Crystal & Space group & System & Method & Result & experiment \\
\hline
C2N2 & Pbca & +1% biaxial strain in the (001) plane & HSE06+D3 & cell parameter a 6.205 angstrom; lattice constant b 7.241 angstrom; unit-cell edge length c 6.276 angstrom; crystallographic density Dx 1.226 g/cm³; average nearest-neighbor distance 1.153 angstrom; shortest center-to-vertex distance in the N coordination polyhedron 1.153 angstrom & - \\
CuNCO & Cmcm & at 8 GPa & HSE06+D3 & cell parameter a 3.266 angstrom; lattice constant b 10.20 angstrom; unit-cell edge length c 5.072 angstrom; crystallographic density Dx 4.152 g/cm³; average nearest-neighbor distance 1.384 angstrom; mean bond length between the Cu site and its 2 nearest neighbours 1.959 angstrom & - \\
C2N2S2Se & Pnma & at 0.5 GPa & r2SCAN+D3(BJ) & cell parameter a 9.571 angstrom; lattice constant b 12.77 angstrom; unit-cell edge length c 4.249 angstrom; crystallographic density Dx 2.497 g/cm³; average nearest-neighbor distance 1.461 angstrom; shortest center-to-vertex distance in the N coordination polyhedron 1.163 angstrom & C2N2S2Se (Pnma): a = 9.89, b = 13.036, c = 4.423 Å (diffraction, on the paper's own axes) \\
C14H18Br2N2Pd & P-1 & at 4 GPa & r2SCAN+D3(BJ) & cell parameter a 6.678 angstrom; lattice constant b 7.480 angstrom; unit-cell edge length c 7.742 angstrom; crystallographic density Dx 2.566 g/cm³; average nearest-neighbor distance 1.226 angstrom; shortest center-to-vertex distance in the C coordination polyhedron 1.079 angstrom & C14H18Br2N2Pd (P-1): a = 7.746, b = 7.879, c = 7.913 Å (single crystal, 100 K, single-crystal X-ray diffraction, on the paper's own axes) \\
manganese rhodium gold antimonide (Mn2RhAuSb2) & P-4m2 & - & DFT (PBEsol) & cell parameter a 4.309 angstrom; unit-cell edge length c 6.335 angstrom; crystallographic density Dx 9.225 g/cm³; average nearest-neighbor distance 2.635 angstrom & - \\
niobium tungsten sulfide (NbWS4) & R3m & - & r2SCAN+D3(BJ) & cell parameter a 3.248 angstrom; unit-cell edge length c 36.35 angstrom; crystallographic density Dx 6.073 g/cm³; average nearest-neighbor distance 2.436 angstrom & - \\
lithium tantalum sulfide (LiTaS3) & Pnma & - & DFT (r2SCAN) & cell parameter a 6.076 angstrom; lattice constant b 10.87 angstrom; unit-cell edge length c 5.742 angstrom; crystallographic density Dx 4.976 g/cm³; average nearest-neighbor distance 2.352 angstrom; shortest center-to-vertex distance in the Li coordination polyhedron 2.425 angstrom & - \\
Fe5CoGa2 intermetallic & Pbam & -1.5% uniaxial strain along [100] & DFT (PBEsol) & cell parameter a 5.017 angstrom; lattice constant b 10.13 angstrom; unit-cell edge length c 3.629 angstrom; crystallographic density Dx 8.596 g/cm³; average nearest-neighbor distance 2.504 angstrom; shortest center-to-vertex distance in the Fe coordination polyhedron 2.505 angstrom & - \\
RhC6N6H3 & P-31m & +2.4% biaxial strain in the (0001) plane & hybrid DFT (HSE06) & cell parameter a 6.874 angstrom; unit-cell edge length c 5.498 angstrom; crystallographic density Dx 1.934 g/cm³; average nearest-neighbor distance 1.224 angstrom; shortest center-to-vertex distance in the C coordination polyhedron 1.149 angstrom; first-shell C bond distance (max.) 1.149 angstrom & unstrained RhC6N6H3 (trigonal, P-31m): a = 6.56, c = 5.89 Å \\
LaCo2 intermetallic & Fd-3m & spins ferromagnetic & DFT (PBEsol) & cell parameter a 7.129 angstrom; crystallographic density Dx 9.415 g/cm³; average nearest-neighbor distance 2.665 angstrom & LaCo2 (Fd-3m): a = 7.449 Å \\
manganese nickel arsenide (MnNi2As) & P4/mmm & - & DFT (r2SCAN) & cell parameter a 3.681 angstrom; unit-cell edge length c 7.205 angstrom; crystallographic density Dx 8.411 g/cm³; average nearest-neighbor distance 2.573 angstrom & - \\
Mn3Fe3PdNi intermetallic & Cmcm & - & DFT (PBEsol) & cell parameter a 8.038 angstrom; lattice constant b 8.086 angstrom; unit-cell edge length c 5.834 angstrom; crystallographic density Dx 8.714 g/cm³; average nearest-neighbor distance 2.457 angstrom; shortest center-to-vertex distance in the Ni coordination polyhedron 2.425 angstrom & - \\